DFT (r2SCAN) gives CaCd2GaAl (C2) a mean atomic volume of 22 A^3/atom.
hybrid DFT (HSE06) gives W2CrSe4Te2 (P3m1) (-2.4% uniaxial strain along [0001]) (remark: not the ground state; doubtful) a calculated band gap of 1.2 eV.
hybrid DFT (HSE06) predicts that β-BaZrP2O8 has an E_form of -3.1 eV/atom.
rVV10 gives β-KrF2 (at 2 GPa) a lowest zone-centre optic mode frequency (negative when imaginary) of 38.06 cm-1.
DFT (PBEsol) gives MgPt5P (P4/mmm) an E_form of -0.6 eV/atom.
DFT (LDA) predicts that ZrTiNi6 (Cmmm) has a DOS near E_F (about ±0.4 eV) of 0.952 states/eV per atom.
DFT (PBEsol) predicts that Zr2S (P63/mmc) (-1.5% uniaxial strain along [0001]) has a lowest zone-centre optic mode frequency (negative when imaginary) of 79.65 cm-1.
spline MEAM (force field) predicts that open-framework Si (Si24) (+3.38% shear strain between [010] and [001]) has an energy difference ΔE with respect to the unstrained lattice of 2.454 meV atom⁻¹ and a shear component of the stress tensor of 1.104 GPa.
DFT (r2SCAN) predicts that CaSiTeO6 (P-6c2) (+4.5% uniaxial strain along [0001]) has an energy difference ΔE with respect to the unstrained lattice of 10.95 meV atom⁻¹ and a uniaxial stress σ (positive in tension) of 6.383 GPa.
DFT (r2SCAN) predicts that Rb3CuI2 (Immm) has a mean atomic volume of 49 A^3/atom.
DFT (PBEsol) gives HfZr3Sb2 (P1) an E_form of -0.7 eV/atom.
hybrid DFT (HSE06) predicts that quartz-type GeO2 (+3% biaxial strain in the (0001) plane, other dimensions held) has a calculated smallest direct gap of 5.486 eV, an energy difference ΔE with respect to the unstrained lattice of 6.114 meV atom⁻¹ and an average in-plane stress (tensile positive) of 2.271 GPa. In experiments on unstrained GeO2 (hexagonal, quartz type, P3121), the band gap is 6.6 eV.
DFT (PBEsol) predicts that Tl2HSBr (P21/m) has an orientationally averaged effective hole mass (harmonic average) of 0.439 m₀, a modulus of rigidity (Hill average) of 5.77 GPa, a polycrystalline Young's modulus (Hill) of 15.67 GPa, an isotropic Poisson ratio (VRH) of 0.358 and a longitudinal wave speed c_L in a polycrystal of 1.950 km/s.
HISS gives Cd3HgS2Se2 (R3m) a calculated band gap of 1.4 eV.
DFT (PBEsol) predicts that InGa3P2Sb2 (R3m) (+1.5% shear strain between [11-20] and [1-100]) (remark: without LO-TO splitting) has a highest optical phonon frequency at Γ of 351 cm-1.
DFT (r2SCAN) gives GaSb (R-3m) (remark: without LO-TO splitting) a highest optical phonon frequency at Γ of 246 cm-1. Measurements on GaSb (zinc blende, F-43m) find a highest zone-centre phonon of 225.6 cm⁻¹ (Raman scattering).